Computed values

MACE-MPA-0 (machine-learned potential) run on CuAl₅ in P4/mmm, No. 123 finished: formation energy = -0.06 eV atom⁻¹
PBE run on TaNbVC2 in R3m finished: formation energy = -0.56 eV atom⁻¹
rigid-ion Morse (force field) run on ScZnAlO₄ in R3m, No. 160, biaxially strained by -3% in the (0001) plane finished: energy difference ΔE with respect to the unstrained lattice = 19.87 meV atom⁻¹, half-trace of the in-plane stress tensor (compression negative) = -10.48 GPa
r2SCAN run on MgHgSeTe in Pmm2, No. 25 finished: electron effective mass m* = 0.10 m₀
MACE-MPA-0 (machine-learned potential) run on CSi₂O₆ in C222, No. 21 finished: formation energy = -2.22 eV atom⁻¹
PBEsol run on CdTiN₂ in R3̄m, No. 166 finished: lattice parameter along the a axis = 3.100 angstrom, c = 16.09 angstrom, D_calc = 7.007 g/cm^3, average nearest-neighbour interatomic distance = 2.167 angstrom, shortest N–X distance (X in the first shell) = 2.087 angstrom, maximum distance from N to its first-shell neighbors = 2.087 angstrom
AM05 run on BaTiO₃ in I4/m, No. 87 finished: hole effective mass m_h* harmonically averaged over directions = 2.170 m₀
WC run on HfNiSi2 in P4/mmm finished: formation energy = -0.49 eV atom⁻¹
LDA run on tetragonal Pt₂Si finished: atomic volume = 15.0 Å³ per atom [experiment: volume 15.49 Å³/atom (diffraction)]
MACE-MPA-0 (machine-learned potential) run on Ti2SiGe3 in C2 finished: atomic volume = 15.5 Å³ per atom
MACE-MPA-0 (machine-learned potential) run on GaAlO3 in R3c, -1.6% biaxial strain in the (0001) plane finished: atomic volume = 9.1 Å³ per atom
PBE run on LiGaAsCl in I2₁2₁2₁, No. 24, +2% (010) biaxial strain, out-of-plane dimension fixed finished: energy difference ΔE with respect to the unstrained lattice = 2.584 meV atom⁻¹, half-trace of the in-plane stress tensor (compression negative) = 1.033 GPa